Simulation summary

| crystal | symmetry | functional | largest equal-time local moment along one axis in DMFT [μB] | largest long-lived local moment along one axis in paramagnetic DMFT [μB] | DMFT band gap in the paramagnetic phase [eV] | experimental value |
|---|---|---|---|---|---|---|
| delafossite FeAgO2 | R-3m | PBEsol+DMFT at 600 K, paramagnetic | 4.75 | 4.7 | 2.1 | optical gap 1.82 eV (3-layer polytype, powder, diffuse reflectance) |
| Co2O3H3Cl | R-3m | PBEsol+DMFT at 600 K, paramagnetic | 2.90 | 2.9 | 4.2 | - |
| ZrFe3Sr4O12 | R-3 | PBEsol+DMFT at 600 K, paramagnetic | 4.11 | 4.0 | 0.0 | - |
| MoNiSr2O6 | I4/m | PBEsol+DMFT at 600 K, paramagnetic | 1.89 | 1.8 | 2.0 | MoNiSr2O6 (I4/m): band gap 2.1 eV (nanostructure, optical absorption) |
| NiO | Fm-3m | PBEsol+DMFT at 600 K, paramagnetic | 1.91 | 1.9 | 4.3 | band gap 4.3 eV (rocksalt (cubic)) |
| MnCsCl3 | Pm-3m | PBEsol+DMFT at 600 K, paramagnetic | 4.87 | 4.9 | 4.3 | - |
| MnBa2TeO6 | Fm-3m | PBEsol+DMFT at 600 K, paramagnetic | 4.81 | 4.8 | 2.1 | - |
| CrMn2Pb2O9 | P-1 | PBEsol+DMFT at 600 K, paramagnetic | 3.15 | 3.0 | 1.1 | - |
| CrCa2SbO6 | P21/m | PBEsol+DMFT at 600 K, paramagnetic | 3.06 | 2.9 | 1.9 | - |
| CrTiTaO6 | P42nm | PBEsol+DMFT at 600 K, paramagnetic | 3.08 | 2.9 | 2.3 | - |
| clinopyroxene CrNaGe2O6 | - | PBEsol+DMFT at 600 K, paramagnetic | 3.07 | 2.9 | 3.1 | - |
| Cr2NiO4 | Imma | PBEsol+DMFT at 600 K, paramagnetic | 3.07 | 2.9 | 2.6 | Cr2NiO4 (spinel, Fd-3m): optical gap 1.8 eV (ceramic, 298 K, direct-transition plot, UV-Vis absorption) |